DFT results

Q: What does optPBE-vdW give for Lu2BiTe (C2/m, no. 12)?
A: The calculated band gap is 0.0 eV.

Q: What does DFT-HSE06 give for rubidium auride (P-6m2, no. 187) (with the lattice vectors of CsAu)?
A: The calculated band gap is 2.3 eV.

Q: What does RS-DDH give for LiGaSTe (Cc)?
A: The calculated band gap is 3.3 eV.

Task: estimate the DFT (LDA) result for GeSi5 (Imm2, no. 44).
Answer: calculated band gap 0.5 eV

Q: What does HISS give for rhombohedral barium metatitanate (R3m, no. 160) (biaxially strained by +0.8% in the (11-20) plane)?
A: The calculated band gap is 4.7 eV.
Measurements on unstrained BaTiO3 (tetragonal, P4mm) find a band gap of 3.2 eV.

Task: estimate the DFT-HSE06 result for CuSn2 (C2/m, no. 12) (with the lattice vectors of AgSn2).
Answer: calculated band gap 0.0 eV

Q: What does DFT-PBEsol give for Ir2RhCu (Pmm2)?
A: The calculated band gap is 0.0 eV.

Task: estimate the rev-vdW-DF2 result for In5N3As2 (C2).
Answer: calculated band gap 0.0 eV

Task: estimate the DFT-PBEsol result for WO3 (P-421m) (+1.5% biaxial strain in the (001) plane, other dimensions held).
Answer: calculated band gap 1.5 eV
In the lab, unstrained WO3 (P21/c) shows a band gap of 2.6 eV (bulk).

Task: estimate the DFT-HSE06 result for sodium bismuth tetrafluoride (I41/amd, no. 141).
Answer: calculated band gap 6.1 eV

Task: estimate the DFT-r2SCAN result for CaLaPt4 (C2/m, no. 12).
Answer: calculated band gap 0.0 eV

Task: estimate the DFT-HSE06 result for Ba2Ag2SnAs (P-6m2, no. 187).
Answer: calculated band gap 0.0 eV

Q: What does SCAN0 give for PbZn3SSe3 (Pmm2, no. 25)?
A: The calculated band gap is 2.2 eV.

Q: What does r²SCAN+SOC give for Hg2GeSiBi4 (I-4, no. 82)?
A: The calculated band gap is 0.0 eV.

Task: estimate the DFT-PBEsol result for ruthenium diantimonide (Pnnm, no. 58) (with the lattice vectors of FeSb2).
Answer: calculated band gap 0.0 eV
Experimentally, unstrained RuSb2 (marcasite, Pnnm) has a band gap of 0.29 eV (single crystal, electrical resistivity).

Task: estimate the r²SCAN0 result for RbK4F5 (C2/m, no. 12).
Answer: calculated band gap 9.3 eV

Q: What does M11 give for Ba2SrPbTe4 (P2/m, no. 10)?
A: The calculated band gap is 6.9 eV.

Q: What does DFT-HSE06 give for CdPbTeO6 (P312)?
A: The calculated band gap is 2.3 eV.

Q: What does DFT-HSE06 give for weberite-type La3TaO7 (uniaxial strain ∥ [100]: +1%, transverse dimensions constant)?
A: The calculated band gap is 5.0 eV.
When unstrained La3TaO7 (orthorhombic weberite, Cmcm) is measured, the band gap is 4.6 eV.

Q: What does DFT-HSE06 give for CaNbSbO6 (Cm, no. 8)?
A: The calculated band gap is 4.7 eV.

Q: What does DFT-HSE06 give for NaLi3Cl2I2 (C2, no. 5)?
A: The calculated band gap is 5.2 eV.

Q: What does r²SCAN+rVV10 give for Pb5SnS4Se2 (P-3m1, no. 164) (biaxially strained by -1.2% in the (11-20) plane)?
A: The calculated band gap is 0.1 eV.

Task: estimate the DFT-HSE06 result for thallous hexafluorophosphate (R-3, no. 148) (with the lattice vectors of TlAsF6) (remark: doubtful).
Answer: calculated band gap 7.6 eV

Q: What does DFT-HSE06 give for MgCN2 (P63/mmc) (+4.5% shear strain between [1-100] and [0001])?
A: The calculated band gap is 5.0 eV.